Computed values

[r2SCAN] Ni₂Co₃Mn₃ (space group Immm) (remark: doubtful; without LO-TO splitting): highest-frequency Γ mode without LO–TO splitting = 308 1/cm
[LDA] Al6P3AsSb2 (space group P3m1): calculated energy band gap = 0.24 eV
[LDA] Ni₃Pd₂PtCo₄ (space group P4mm) (remark: doubtful: it includes the strain energy of another functional's geometry): formation energy = 0.08 eV atom⁻¹
[HSE06] InSb (space group Cmcm), at 1 GPa: DOS near E_F (about ±0.4 eV) = 0.313 states/eV per atom
[HSE06+D3(BJ)] monoclinic carbon tetrabromide, pressure: 8 GPa (remark: without LO-TO splitting): highest-frequency Γ mode without LO–TO splitting = 728 1/cm
[PBEsol] Co₆FeHf₂ (space group C2/m), ε_biax = +1% in the (010) plane: DOS near E_F (about ±0.2 eV) = 1.360 states/eV per atom, spin polarisation in the vicinity of the Fermi level = -51.63 %, maximum local spin moment = 1.922 μB, strain energy per atom = 2.426 meV atom⁻¹, average in-plane stress (σ_xx + σ_yy)/2 (tensile > 0) = 3.156 GPa
[r2SCAN] Cd₄CaSr₃O₈ (space group Pm): ρ = 6.137 g/cm^3, avg. NN distance r_NN = 2.314 Å, lattice parameter a = 5.959 Å, cell parameter along the b axis = 3.422 Å, c = 11.68 Å, β (conventional cell) = 90.28 deg
[LDA] InGaZnO4 (space group R3m): CBM effective mass = 0.19 mₑ [experiment: InGaZnO4 (R-3m): electron mass = 0.2 m_e (Seebeck coefficient against carrier density)]
[PBEsol] RbClF₆ (space group R3̄m): lowest Γ-point phonon frequency excluding acoustic modes (imaginary reported as negative) = 30.53 1/cm
[rev-vdW-DF2] W₂SeTe₃ (space group Pm), ε_biax = +0.75% in the (001) plane: cell volume per atom = 25.5 Å^3/atom
[HSE06] CdV₅C₂ (space group Immm): cell volume per atom = 11.7 Å^3/atom
[HSE12s] 1T-palladium diselenide, +2.4% [0001] uniaxial strain: DOS near E_F (about ±0.2 eV) = 0.292 states/eV per atom, ⟨v_F⟩ = 4.641 10⁵ m/s
[HSE06] Ca₂Si₃O₈ (space group C2/m), ε_biax = +1% in the (001) plane: calculated energy band gap = 6.24 eV
[vdW-DF3-opt2] PbCdNaSb (space group F4̄3m): cell volume per atom = 28.1 Å^3/atom
[revTPSS] ScNi2Cd (space group Fm-3m), on the lattice of ScPd2Cd: magnetization M = 0.00 Bohr magnetons per atom
[PBEsol] SnCoLa (space group P4/nmm): G_H = 22.41 GPa, modulus of elasticity (Hill average) = 60.50 GPa, C11 = 116.2 GPa, C12 = 52.32 GPa, C13 = 40.93 GPa, C33 = 106.7 GPa
[HSE06] Cd₅PbS₄Se₂ (space group P3m1): calculated energy band gap = 1.62 eV
[TPSS] In₂AuNi₂Pd (space group Cmmm): DOS near E_F (about ±0.2 eV) = 0.622 states/eV per atom
[MACE-MPA-0 (machine-learned potential)] dichromium carbide (space group Fddd), ε_biax = -4.5% in the (001) plane: strain energy per atom = 90.29 meV atom⁻¹, average in-plane stress (σ_xx + σ_yy)/2 (tensile > 0) = -38.76 GPa
[PET-MAD-S 1.6+D3(BJ) (machine-learned potential)] carbon tetraiodide (space group Fdd2): formation energy = 0.29 eV atom⁻¹
[r2SCAN] Mg2GeO4 (space group Fd-3m), at 10 GPa: cell volume per atom = 9.5 Å^3/atom [experiment: Mg2GeO4 (Fd-3m) at ambient pressure: volume = 10.01 Å³/atom (diffraction)]
[HSE06] tin disulfide (space group Fd3̄m): lattice parameter a = 10.41 Å, ρ = 4.301 g/cm^3, avg. NN distance r_NN = 2.565 Å, minimum first-shell distance around Sn = 2.565 Å, longest Sn–neighbour distance in the first coordination sphere = 2.565 Å [experiment: SnS2 (P-3m1): density = 4.49 g/cm³]
[v2-sregTM] InFe₃ (space group Fm3̄m): magnetization M = 1.77 Bohr magnetons per atom
[PBEsol] Lu2Sc6SbAs7 (space group Imm2), +2% uniaxial strain along [010]: strain energy per atom = 4.259 meV atom⁻¹, applied uniaxial stress (σ > 0 for tension) = 3.372 GPa